Crystal	Space group	Theory	Remark	Result	observed
CaCdCu4O6	Pmm2, no. 25	MACE-MPA-0 (machine-learned potential)	-	GH 25.55 GPa; aggregate Young's modulus Y (VRH) 68.57 GPa; Poisson's ratio νH in the Hill approximation 0.342; polycrystalline P-wave velocity 4.402 km/s; speed of sound (shear waves, polycrystal) 2.159 km/s; Debye temperature from elastic wave velocities 309.5 K	-
LaGeBi2	P4/mmm, no. 123	PET-OMat-S (machine-learned potential)	-	GH 19.59 GPa; aggregate Young's modulus Y (VRH) 52.82 GPa; c11 77.35 GPa; c12 60.24 GPa; c13 40.90 GPa; c33 83.48 GPa	-
MnNi5Cu2	I4/mmm, no. 139	MACE-MPA-0 (machine-learned potential)	-	GH 80.02 GPa; aggregate Young's modulus Y (VRH) 206.8 GPa; c11 230.7 GPa; c12 135.6 GPa; c13 133.0 GPa; c33 227.7 GPa	-
UPt2Al3	P6/mmm, no. 191	MACE-MPA-0 (machine-learned potential)	not the ground state	GH 68.10 GPa; aggregate Young's modulus Y (VRH) 175.6 GPa; c11 213.3 GPa; c12 88.74 GPa; c13 98.33 GPa; c33 260.4 GPa	-
ZrHgS2	R-3m, no. 166	PET-OMAD-S (machine-learned potential)	-	GH 15.41 GPa; aggregate Young's modulus Y (VRH) 38.45 GPa; c11 90.72 GPa; c12 17.10 GPa; c13 4.03 GPa; c33 30.95 GPa	-
BaCaSeTe	Cm	PET-OMAD-S+D3(BJ) (machine-learned potential)	-	GH 24.63 GPa; aggregate Young's modulus Y (VRH) 62.07 GPa; max. Γ phonon freq. (computed cell) 229.5 cm^-1; configurational energy (R3m ordering taken as zero) 13.18 meV/atom; Poisson's ratio νH in the Hill approximation 0.260; polycrystalline P-wave velocity 3.885 km/s	-
Sc3TaCo4	P4/mmm, no. 123	MACE-MPA-0 (machine-learned potential)	-	GH 60.31 GPa; aggregate Young's modulus Y (VRH) 157.1 GPa; c11 241.6 GPa; c12 89.49 GPa; c13 82.85 GPa; c33 202.2 GPa	-
FePdCu2	I-4m2, no. 119	EAM (force field)	-	GH 33.90 GPa; aggregate Young's modulus Y (VRH) 93.78 GPa; c11 152.9 GPa; c12 118.6 GPa; c13 128.0 GPa; c33 150.9 GPa	-
SnMn2F6	P-31m, no. 162	MACE-MPA-0 (machine-learned potential)	-	GH 21.94 GPa; aggregate Young's modulus Y (VRH) 59.03 GPa; c11 101.7 GPa; c12 59.63 GPa; c13 47.21 GPa; c33 74.05 GPa	-
ordered GaP0.25As0.75	Amm2, no. 38	r2SCAN	-	GH 49.99 GPa; aggregate Young's modulus Y (VRH) 123.1 GPa; Poisson's ratio νH in the Hill approximation 0.231; Vickers hardness (empirical model) 7.548 GPa; polycrystalline P-wave velocity 5.333 km/s	-
Ba3Ga3Si2SbO14	P321, no. 150	MACE-MPA-0+D3(BJ) (machine-learned potential)	-	GH 44.92 GPa; aggregate Young's modulus Y (VRH) 116.6 GPa; c11 141.6 GPa; c12 64.21 GPa; c13 72.57 GPa; c33 170.1 GPa	-
K5AgO2Te	P4/mmm	MACE-MPA-0 (machine-learned potential)	-	GH 10.90 GPa; aggregate Young's modulus Y (VRH) 28.24 GPa; c11 41.41 GPa; c12 7.83 GPa; c13 15.18 GPa; c33 50.93 GPa	-
Ta2Zn2C	R-3m	SevenNet-l3i5 (machine-learned potential)	-	GH 38.56 GPa; aggregate Young's modulus Y (VRH) 105.1 GPa; c11 182.7 GPa; c12 98.11 GPa; c13 90.51 GPa; c33 227.2 GPa	-
FePdNi	C2/m	EAM (force field)	doubtful: it relaxed to a cell whose proportions differ from the given one's by over 8%	GH 38.53 GPa; aggregate Young's modulus Y (VRH) 106.6 GPa; Poisson's ratio νH in the Hill approximation 0.384; polycrystalline P-wave velocity 4.588 km/s; speed of sound (shear waves, polycrystal) 1.993 km/s; Debye temperature from elastic wave velocities 287.9 K	-
WSi7C8	P3m1, no. 156	PET-OMat-S (machine-learned potential)	-	GH 141.9 GPa; aggregate Young's modulus Y (VRH) 348.0 GPa; c11 428.3 GPa; c12 118.5 GPa; c13 79.25 GPa; c33 496.7 GPa	-
Ag6Pd	R-3, no. 148	EAM (force field)	-	GH 33.41 GPa; aggregate Young's modulus Y (VRH) 90.71 GPa; c11 163.8 GPa; c12 83.57 GPa; c13 71.56 GPa; c33 173.5 GPa	-
Ca2OsBiO6	R-3	r2SCAN	-	GH 56.57 GPa; aggregate Young's modulus Y (VRH) 148.9 GPa; c11 248.4 GPa; c12 123.1 GPa; c13 84.67 GPa; c33 170.9 GPa	-
TlNiGaF6	P312	PBEsol	-	GH 16.27 GPa; aggregate Young's modulus Y (VRH) 43.54 GPa; c11 84.36 GPa; c12 44.54 GPa; c13 29.49 GPa; c33 49.89 GPa	-
Co3AlCu3	Imm2, no. 44	EAM (force field)	-	GH 42.22 GPa; aggregate Young's modulus Y (VRH) 111.9 GPa; Poisson's ratio νH in the Hill approximation 0.325; polycrystalline P-wave velocity 4.609 km/s; speed of sound (shear waves, polycrystal) 2.348 km/s; Debye temperature from elastic wave velocities 340.1 K	-
CdIn2Se4	P-42m	PET-OMat-S (machine-learned potential)	-	GH 14.46 GPa; aggregate Young's modulus Y (VRH) 37.00 GPa; c11 40.17 GPa; c12 26.69 GPa; c13 19.99 GPa; c33 39.25 GPa	-
In2GaSbN4	Amm2, no. 38	PET-OMat-S (machine-learned potential)	-	GH 48.27 GPa; aggregate Young's modulus Y (VRH) 125.8 GPa; Poisson's ratio νH in the Hill approximation 0.303; polycrystalline P-wave velocity 5.124 km/s; speed of sound (shear waves, polycrystal) 2.724 km/s; Debye temperature from elastic wave velocities 365.6 K	-
Mg2YAsO6	R3	SevenNet-l3i5 (machine-learned potential)	-	GH 74.55 GPa; aggregate Young's modulus Y (VRH) 192.0 GPa; c11 264.6 GPa; c12 117.2 GPa; c13 89.39 GPa; c33 241.0 GPa	-
InCuAl2O4	P-6m2, no. 187	MACE-MPA-0 (machine-learned potential)	-	GH 76.01 GPa; aggregate Young's modulus Y (VRH) 193.8 GPa; c11 270.7 GPa; c12 96.16 GPa; c13 42.73 GPa; c33 392.9 GPa	-
VSi2	I4/mmm, no. 139	MACE-MPA-0 (machine-learned potential)	-	GH 117.1 GPa; aggregate Young's modulus Y (VRH) 292.2 GPa; E − E(P6422) 58.75 meV/atom; Poisson's ratio νH in the Hill approximation 0.248	VSi2 (P6222): shear modulus = 142 GPa, Young's modulus = 331 GPa, Poisson's ratio = 0.158 (single crystal, Hill average of measured single-crystal elastic constants)